DFT results

1. MoSi (P2₁3, #198): r2SCAN meta-GGA energy of formation -0.32 eV/atom
2. Y3CBi (Pm-3m): r2SCAN+rVV10 energy of formation -0.71 eV/atom
3. MnPd₂Ag (I4/mmm, #139): r2SCAN meta-GGA energy of formation -0.30 eV/atom
4. La₅AsTe₄ (I4/mmm, #139): r2SCAN meta-GGA energy of formation -1.84 eV/atom
5. Tm3PbC (Pm-3m): r2SCAN meta-GGA energy of formation -0.73 eV/atom
6. Li₂CaSiO₄ (I-42m, #121): r2SCAN meta-GGA energy of formation -2.91 eV/atom
7. PtPb₂ (I4/mcm, #140): r2SCAN meta-GGA energy of formation -0.17 eV/atom
8. NiAuGa₄ (P4/mmm, #123): r2SCAN meta-GGA energy of formation -0.29 eV/atom
9. Nd₃BiO₆ (R-3, #148): r2SCAN meta-GGA energy of formation -3.02 eV/atom
10. Ho₃SnTe₂ (C2/m, #12): optB86b-vdW energy of formation -1.18 eV/atom
11. CaFe₂Si₂ (I4/mmm, #139): revTPSS energy of formation -0.43 eV/atom
12. Ba2Cd17 (R-3m): r2SCAN meta-GGA energy of formation -0.21 eV/atom
13. Ag₂MgSiTeS₃ (Cm, #8): r2SCAN meta-GGA energy of formation -0.64 eV/atom
14. zinc-blende HgSe: r2SCAN+rVV10 energy of formation -0.23 eV/atom; vs measured: formation enthalpy = -60 kJ/mol (α, 298.15 K, third-law evaluation, gas flow vapour pressure)
15. chalcopyrite LiInSe₂: HSE06+D3 energy of formation -1.01 eV/atom
16. Li₂BeI₄ (I-42m, #121): r2SCAN+rVV10 energy of formation -1.05 eV/atom
17. Ba₂LaCu₂TaO₈ (P4/mmm, #123): r2SCAN meta-GGA energy of formation -2.65 eV/atom
18. Ba₃NiO₄ (R-3, #148): r2SCAN+U energy of formation -2.40 eV/atom
19. SmAsO₄ (I4₁/a, #88): r2SCAN meta-GGA energy of formation -2.60 eV/atom
20. KAu₃In₄ (P4/mmm, #123): r2SCAN+rVV10 energy of formation -0.30 eV/atom
21. gamma-TiAl: DFT (PBEsol) energy of formation -0.40 eV/atom; vs measured: formation enthalpy = -72.7 kJ/mol, or -0.377 eV per atom
22. Fe₅Pd (P4/mmm, #123): r2SCAN meta-GGA energy of formation -0.04 eV/atom
23. calcite-type MgCO₃: r2SCAN+rVV10 energy of formation -2.26 eV/atom; vs measured: formation enthalpy = -1095.8 kJ/mol (magnesite, 298.15 K)
24. CaPb₂O₃ (Pnma, #62): r2SCAN meta-GGA energy of formation -1.84 eV/atom